LiZrRhSi (space group F-43m)
functional: DFT (PBEsol)
electron effective mass m*: 0.45 m_e

GaAlP₂ (space group R3m), at 4.5 GPa
functional: DFT (r2SCAN)
average volume per atom: 19.5 Å3/atom

HfS₂ (space group Pbca)
functional: hybrid DFT (HSE06)
theoretical E_g^dir: 2.117 eV

Hf2CrMn3 (space group R-3m), +1.5% uniaxial strain along [1-100]
functional: DFT (r2SCAN)
remark: doubtful
average volume per atom: 15.7 Å3/atom

In2Ga3As3Bi2 (space group R3m), on the lattice of In2Ga3As3Sb2
functional: DFT (r2SCAN)
mean NN distance: 2.547 Å
mean Bi-site bond distance (CN = 4): 2.732 Å

CsRbNaAlH₆ (space group F4̄3m)
functional: DFT-LDA
theoretical band-gap energy: 1.81 eV

Ba₆HfO₈ (space group Fm3̄m)
functional: hybrid DFT (HSE06)
cell length a: 10.74 Å
volumetric mass density: 6.062 g/cm^3
mean NN distance: 2.433 Å
average distance from Ba to its 6 nearest neighbors: 2.721 Å

AlGaO₂ (space group Cc)
functional: DFT (r2SCAN)
static dielectric constant ε_0: 6.9

LiSrP (space group P6̄m2)
functional: hybrid DFT (HSE06)
theoretical E_g^dir: 1.766 eV

Ag₂HgGeTeS₃ (space group Cm)
functional: MACE-MPA-0 (machine-learned potential)
shear sound speed (polycrystalline): 1.434 km/s
θ_D^el: 162.1 K

Au₃CuAg₂ (space group C2/m), -1.5% uniaxial strain along [010]
functional: PBEsol+D3(BJ)
near-Fermi-level density of states (DOS, window half-width ≈ 0.2 eV): 0.260 states/eV per atom

CoAsO₄ (space group C2/m)
functional: GW (G₀W₀@r2SCAN)
theoretical band-gap energy: 3.11 eV

HfWB₂ (space group Amm2)
functional: rev-vdW-DF2
near-Fermi-level density of states (DOS, window half-width ≈ 0.2 eV): 0.172 states/eV per atom
average electron speed at the Fermi level: 5.014 10⁵ m/s

TiMnRhPb (space group F-43m)
functional: optB88-vdW
near-Fermi-level density of states (DOS, window half-width ≈ 0.2 eV): 0.405 states/eV per atom
average electron speed at the Fermi level: 1.485 10⁵ m/s
G_Hill: 66.01 GPa
Hill-averaged Young's modulus: 175.3 GPa
elastic tensor component C11: 246.3 GPa
elastic tensor component C12: 131.0 GPa

NiMgS₂ (space group P4̄m2)
functional: rVV10
formation enthalpy: -0.71 eV atom⁻¹

YNi₂Si₂ (space group I4/mmm)
functional: DFT-LDA
average volume per atom: 14.2 Å3/atom
observed: volume 14.97 Å³/atom (diffraction)

MgSeO₄ (space group I4̄), +1.5% biaxial strain in the (001) plane, other dimensions held
functional: DFT (r2SCAN)
static dielectric constant ε_0: 3.5

Zr₂RuZn₂ (space group I4/mmm)
functional: r2SCAN+D3(BJ)
remark: doubtful: it includes the strain energy of another functional's geometry
formation enthalpy: -0.34 eV atom⁻¹

Ga₂B₄As₃Sb₃ (space group P3m1)
functional: DFT (r2SCAN)
theoretical band-gap energy: 0.38 eV

In₂GaPAs₂ (space group P3m1)
functional: hybrid DFT (HSE06)
theoretical band-gap energy: 0.62 eV

LiCdCl₃ (space group Pm3̄m)
functional: DFT (r2SCAN)
average volume per atom: 27.6 Å3/atom

RuGe2 (space group C2/m), +1% uniaxial strain along [100]
functional: PET-MAD-S 1.6 (machine-learned potential)
softest optical mode frequency at q = 0 (negative if unstable): 104.1 1/cm

MgSnF₆ (space group Fm3̄m)
functional: DFT-LDA
theoretical E_g^dir: 5.262 eV

VAu₅ (space group P2/m)
functional: DFT (r2SCAN)
minimum first-shell distance around V: 2.838 Å
longest V–neighbour distance in the first coordination sphere: 2.904 Å